First-principles data

When Zr₄AlN₂ [No. 194] is calculated with r²SCAN, the mean surface energy of the equilibrium shape is 1.806 J/m², the share of the equilibrium shape on its main form of face is 39 %, the flatness of the equilibrium shape is 1, the elongation of the equilibrium shape is 1.19, the sphericity of the equilibrium shape is 0.94 and the formation energy of a 5 nm particle is -1.025 eV per atom.
When the (201̄) facet of Sr₂CuZn₂ [No. 12] is calculated with r²SCAN (remark: on (20−1), next to Sr), the barrier to splitting gaseous H2 in r2SCAN is 0.188 eV and the transition-state energy for splitting H2 in r2SCAN is 0.19 eV.
We ran the study of doping limits (r2SCAN, against HSE06's band edges) on KSi₃As₃ [No. 55] and found that its n-type doping limit below the conduction-band bottom is 0.06 eV, its p-type doping limit above the valence-band top is -0.16 eV and its higher doping limit is 0.06 eV.
We ran HSE06 on Tl₃InS₂ [No. 157] and found that its calculated band gap is 0.8 eV.
When YNiGe₂ [No. 63] is calculated with r²SCAN, the net magnetic moment is 0.0 μB per atom.
When NbTe2 [P63/mmc] (no spin) is calculated with r2SCAN+D4, the volume is 28 Å³ per atom. In the lab, NbTe2 (C2/m) shows a volume of 26.20 Å³/atom (diffraction).
We ran the study of a defect (r2SCAN, against HSE06's band edges) on a Sb-on-Ti substitution (SbTi) in Ruddlesden-Popper Ca₃Ti₂O₇ and found that its defect's formation energy in mid-gap, under the growth that favours it is -1.08 eV.
We ran r2SCAN+rVV10 on SrGa₂S₄ (strontium thiogallate) [No. 66] and found that its volume is 23 Å³ per atom.